First-principles data

Formula & Space group & System & Method & Remark & Work function [eV] & measured \\
\hline
Ir1 Ru1(110) & P4/mmm & t$_{film}$ = 9.5 Å & PBEsol & - & 5.33 & - \\
cobalt monoarsenide (CoAs) & Pnma & (010) facet, t$_{film}$ = 3.5 Å & r2SCAN+rVV10 & doubtful & 5.09 & - \\
Ta1 W1(110) & Pm$\bar{3}$m & t$_{film}$ = 4.6 Å & LDA & - & 4.86 & - \\
Pd1 Pt1 Te2(11$\bar{2}$0) & P$\bar{3}$m1 & t$_{film}$ = 6.3 Å & PBEsol & - & 4.71 & - \\
zirconium(I) chloride (ZrCl) & R$\bar{3}$m & two-dimensional structure, 3 monolayers & PBE+D3(BJ) & - & 3.83 & - \\
elemental iron (Fe) & Fm$\bar{3}$m & (111) facet, t$_{film}$ = 7.9 Å & r2SCAN & doubtful & 5.19 & Fe (Im-3m): work function = 4.3 eV (single crystal, (111) face) \\
Ge1 Ni1 Pt1 Si1(010) & P2$_{1}$/m & t$_{film}$ = 7.1 Å & PBEsol & - & 4.82 & - \\
Pd1 Sn1 & - & (010)-oriented slab, ~8 Å thick, outermost Pd replaced by Pt & LDA & - & 4.71 & - \\
PdAs2 & I4/mmm & sheet, 2 layers & rev-vdW-DF2 & - & 4.68 & - \\
MnP-type NiSi & Pnma & (100) surface, 10.3 Å film & PBEsol & - & 4.91 & NiSi (Pnma): work function = 4.84 eV \\
TaVH & Cm & (010) surface, 4.8 Å film & PBEsol & - & 3.69 & - \\
YSc5N6 & C2/m & (100) surface, 4.9 Å film & PBE & - & 3.12 & - \\
ditantalum carbide (Ta$_{2}$C) & - & (10$\bar{1}$0)-oriented slab, thickness ≈ 8 Å & PBEsol & - & 3.76 & - \\
PtSSe & - & As substituting for S in a sheet, 25% As & r2SCAN & doubtful & 5.93 & - \\
Heusler LiPd2Ge & Fm-3m & (110) surface, 4.2 Å film & PBEsol & - & 4.07 & - \\
tungsten(IV) telluride (WTe$_{2}$) & Pmn2$_{1}$ & two-dimensional structure, 2 monolayers & PBE & - & 4.40 & WTe2 (Pmn21): work function = 4.9 eV ((001) face, laser ARPES) \\
Co1 Fe1(110) & Pm$\bar{3}$m & t$_{film}$ = 7.8 Å & LDA & - & 5.26 & - \\
tantalum(III) nitride (TaN) & P6$_{3}$/mmc & (10$\bar{1}$0) facet, t$_{film}$ = 5.0 Å & PBEsol & - & 4.51 & TaN (phase not stated): work function = 4.3 eV (film, approximate, gate metal) \\
niobium(IV) sulfide (NbS$_{2}$) & R$\bar{3}$m & two-dimensional structure, 2 monolayers & LDA & - & 5.61 & - \\
hexagonal antiperovskite NaBa$_{3}$N(11$\bar{2}$0) & - & t$_{film}$ = 8.3 Å & PBEsol & - & 2.57 & - \\
Ge2 Ni1 Pd1(010) & P2$_{1}$/m & t$_{film}$ = 3.5 Å & PBEsol & - & 4.64 & - \\
Cl1 Fe1 P1(100) & Pmn2$_{1}$ & t$_{film}$ = 8.3 Å & LDA & doubtful & 5.44 & - \\
NiAs-type PtSn(10$\bar{1}$0) & - & t$_{film}$ = 14.3 Å & PBEsol & - & 4.38 & - \\
Co1 Si2 Ti1 Zr1(100) & I$\bar{4}$m2 & t$_{film}$ = 7.6 Å & r2SCAN & doubtful & 4.04 & - \\
TaNi2 & - & (110) film, about 11 Å thick, with Fe for the outermost Ni & PBE & - & 4.93 & - \\
Si2 Ti1 Zr1 & - & (100)-oriented slab, film thickness ~8 Å, plane indexed on the ordered lattice, Hf replacing the outermost Ti atoms & r2SCAN & - & 3.53 & - \\
C54 titanium disilicide(010) & - & t$_{film}$ = 10.3 Å & PBE & - & 4.61 & TiSi2 (Fddd): work function = 3.95 eV \\
B11 ZrAg & P4/nmm & (110) surface, 9.7 Å film & rev-vdW-DF2 & - & 4.37 & - \\
antimony arsenide (SbAs) & R3m & (11$\bar{2}$0) facet, t$_{film}$ = 18.3 Å & r2SCAN+D4 & - & 4.68 & - \\
Al1 Ga2 In3 S3 Se3 & - & Bi$_{Se}$ in a sheet, substitution level 1/9 & PBEsol & - & 4.87 & - \\
bcc columbium(110) & - & t$_{film}$ = 9.3 Å & PBE & - & 4.53 & work function = 4.63 eV ((110) face) \\
CaF2-type cobalt disilicide(111) & - & t$_{film}$ = 15.5 Å & r2SCAN & - & 5.25 & CoSi2 (Fm-3m): work function = 4.62 eV (polycrystal) \\